DFT results

When orthorhombic Mg3SeTe2 (Imm2, No. 44) is calculated with CHGNet 0.3.0 (machine-learned potential) (remark: without LO-TO splitting), the top optical phonon is 238 cm-1.

When rhombohedral AlB3N4 (R3m, No. 160) (pressure: 1.5 GPa) is calculated with PBE (remark: without LO-TO splitting), the top optical phonon is 1208 cm-1.

We ran LDA on delta-TiH2 (Fm-3m) (+2.4% uniaxial strain along [111]) (remark: without LO-TO splitting) and found that its top optical phonon is 1373 cm-1.

When InGaN2 (P3m1) is calculated with GFN1-xTB (tight binding) (remark: without LO-TO splitting), the top optical phonon is 465 cm-1.

We ran PBE on tetragonal chromium molybdenum oxide (CrMoO6) (P4/mmm, No. 123) (remark: without LO-TO splitting) and found that its top optical phonon is 778 cm-1.

When rhombohedral Na3H6NbO7 (R3, No. 146) is calculated with MACE-MPA-0 (machine-learned potential) (remark: without LO-TO splitting), the top optical phonon is 3187 cm-1.

When GeSi5 (I-4m2) (-1.5% biaxial strain in the (110) plane, other dimensions held) is calculated with Tersoff (force field) (remark: without LO-TO splitting), the top optical phonon is 548 cm-1.

We ran CHGNet 0.3.0 (machine-learned potential) on tetragonal cadmium copper oxide (CdCuO2) (P4/mmm, No. 123) (remark: without LO-TO splitting) and found that its top optical phonon is 451 cm-1.

We ran CHGNet 0.3.0 (machine-learned potential) on trigonal ordered Ge0.625Si0.375 (P3m1, No. 156) (-0.8% strain applied along the [11-20] axis) (remark: without LO-TO splitting) and found that its top optical phonon is 363 cm-1.

We ran PET-OMAD-S (machine-learned potential) on tetragonal strontium peroxide (SrO2) (I4/mmm, No. 139) (remark: without LO-TO splitting) and found that its top optical phonon is 913 cm-1. As measured, it has a highest zone-centre phonon of 865 cm⁻¹ (powder, Raman).

When tetragonal aluminum titanium vanadium oxide (AlTi2VO8) (I-4, No. 82) is calculated with PET-MAD-S 1.6 (machine-learned potential) (remark: without LO-TO splitting), the top optical phonon is 831 cm-1.

We ran PET-MAD-S 1.6 (machine-learned potential) on tetragonal In2AlP2Sb (I-4m2, No. 119) (remark: without LO-TO splitting) and found that its top optical phonon is 383 cm-1.